Crystal, Space group, Case, Theory, Remark, Result, observed
PaRh3Be, Pm-3m, -, DFT (r2SCAN), -, E_f -0.76 eV per atom, -
Ti4MoTe4, I4/m, -, DFT-PBEsol, -, mass density 7.19 g/cm3; electronic DOS g(EF) 0.63 per eV per atom, -
ErMgTl, P-62m, -, DFT-PBEsol, -, PBEsol orientation-averaged coefficient of linear thermal expansion α at 300 K in the full quasiharmonic approximation 16.2 ×10⁻⁶ K⁻¹; proportion of the positive thermal expansion contribution cancelled by negative-Grüneisen phonons at 300 K in PBEsol 0.0 %; adiabatic temperature rise per unit pressure at 300 K (PBEsol) 8.1 K/GPa, -
KBa2Si2Cl, Cmmm, -, DFT-PBEsol, -, E_f -0.95 eV per atom, -
CaGeP2S6, P21, start: r²SCAN, GW (G0W0@r2SCAN), -, computed band-gap energy 3.41 eV, -
K2Be2O3, R-3m, -, hybrid DFT (HSE06), -, computed minimum direct energy gap 3.84 eV, -
Li9Sr2Cu2N5, Cmmm, -, DFT (r2SCAN), -, mass density 3.06 g/cm3; E_compound − E_competing phases 14 meV atom⁻¹; atomisation energy per atom 3.23 eV per atom, -
cubic BaZrO3, Pm-3m, -, DFT-PBEsol, -, atomic volume 14.6 Å³/atom, volume 14.73 Å³/atom (diffraction)
RbKAu2, Fm-3m, -, hybrid DFT (HSE06), -, computed band-gap energy 0.00 eV, -
Li3Ce3BeB2, P-62m, -, DFT (r2SCAN), -, phonon-limited resistivity at 300 K along the most conductive direction (r2SCAN) 168.57 μΩ cm; maximum-to-minimum directional resistivity ratio from the r²SCAN functional 1.9; phonon-limited resistivity at 77 K from the Ziman formula (r2SCAN) 40.88 μΩ cm; temperature coefficient of the phonon-limited resistivity at 300 K 0.37 % per K; Drude mean free time of electrons at 300 K from the r2SCAN functional 4.6 fs; Drude plasma frequency calculated with r2SCAN 2.07 eV, -
KCuThSe3, Cmcm, -, DFT (r2SCAN), without LO-TO splitting, highest-frequency Γ mode without LO–TO splitting 203 1/cm, -
InGa3Se4, Pm, -, r2SCAN+rVV10, -, hole effective mass in the heaviest direction 1.61 m₀; splitting between the top two valence bands at the VBM 1.24 eV; smallest vertical gap to the next band up among states near the conduction band edge 0.22 eV; minimum splitting between the top two valence bands near the VBM 1.09 eV; average effective mass of the heavier carrier 0.36 m₀, -
KZnScSe3, Cmcm, -, r2SCAN+rVV10, -, mass density 4.31 g/cm3; E_compound − E_competing phases 9 meV atom⁻¹; atomisation energy per atom 4.01 eV per atom, -
Sr3Ga2As4, C2/c, -, "r2SCAN, of the electrons alone, at long wavelengths", -, optical refractive index 3.033; birefringence Δn 0.219, -
CsSc2In3Te8, C2/m, -, r2SCAN+rVV10, -, E_f -0.90 eV per atom, -
CsCl-type LuHg, Pm-3m, -, isotropic Eliashberg theory in PBEsol, -, Tc (isotropic Migdal–Eliashberg) 0.2 K, -
CsTaB2O6, P-62m, -, hybrid DFT (HSE06), -, computed band-gap energy 4.37 eV, -
CsWO3F, P1, -, DFT (r2SCAN), -, mass density 6.40 g/cm3; atomisation energy per atom 5.61 eV per atom, -
BaZnSb8, P4/nmm, -, r2SCAN+rVV10, -, energy width of the hyperbolic regime 0.74 eV; C* value in CIELAB colour space 10; color coordinate L* 94; CIE a* -3; CIELAB yellow-blue coordinate b* 10; lowest plasma energy ħω_p over all polarisations 1.06 eV, -
Ce2IrN3, Immm, -, DFT (r2SCAN), -, E_f -1.28 eV per atom, -
In2Sn17, P1, -, DFT (r2SCAN), -, E_f 0.07 eV per atom, -
SrLaBr5, Cc, -, DFT (r2SCAN), -, r2SCAN electronic dielectric constant 3.75, -
Ta2Ni3S8, Pbam, -, "an independent-particle absorption spectrum (r2SCAN, shifted to HSE06's gap)", -, ion-clamped dielectric constant within the independent-particle approximation (IPA) 12.38; independent-particle birefringence Δn in the long-wavelength limit 0.205; zero-frequency IPA refractive index n(0) 3.52; spread of the absorption onset energy E_onset between polarisations 0.13 eV; computed energy of the absorption threshold above the fundamental gap 0.16 eV, -
BiBr2F, Immm, -, "r2SCAN, of the electrons alone", -, birefringence Δn 0.644; optical refractive index 2.098, -